Simulation summary

Ti (Fm-3m, No. 225)
functional: rSCAN
atomic volume: 17.1 Å³/atom
expt.: Ti (P63/mmc): volume 17.66 Å³/atom (diffraction)